- Rb3Sr2Pd6Ge6 (I4/mmm): r²SCAN+rVV10 volume 28 Å³/atom
- lanthanum tungsten nitride LaWN3 (Pna2_1, no. 33): r²SCAN+rVV10 volume 13 Å³/atom
- MgNiGe (Pnma): r2SCAN volume 15 Å³/atom [measured: volume 15.25 Å³/atom (293 K, diffraction)]
- CsHf3ZrN5 (R3m): r²SCAN+rVV10 volume 14 Å³/atom
- EuPb2Sb2 (P-3m1): r²SCAN+rVV10 volume 35 Å³/atom
- thallium actinium iodide TlAc2I2 (P-3m1, no. 164): rev-vdW-DF2 volume 43 Å³/atom
- cubic Laves phase ZrIr2: r2SCAN volume 17 Å³/atom [measured: volume 16.61 Å³/atom (diffraction)]
- rubidium zirconium nitride RbZr4N5 (R-3m, no. 166): r²SCAN+rVV10 volume 14 Å³/atom
- lithium bismuth telluride LiBi2Te4 (R-3m, no. 166): r2SCAN volume 32 Å³/atom
- BaPdAl (P4/nmm): r2SCAN volume 29 Å³/atom
- CsCl-type LiPd (Pm-3m, no. 221): r2SCAN volume 13 Å³/atom [measured: volume 13.31 Å³/atom (diffraction)]
- pašavaite (Pd3Pb2Te2): r2SCAN volume 24 Å³/atom [measured: volume 23.04 Å³/atom (diffraction)]
- intermetallic CoCuGa3 (P3m1, no. 156): PBE volume 15 Å³/atom
- lutetium indium telluride Lu3InTe5 (P2_1/m, no. 11): r²SCAN+rVV10 volume 32 Å³/atom
- EuCd2P2 (P-3m1): r2SCAN volume 23 Å³/atom
- Ru4SiP (Pmc2_1, no. 26): r2SCAN volume 13 Å³/atom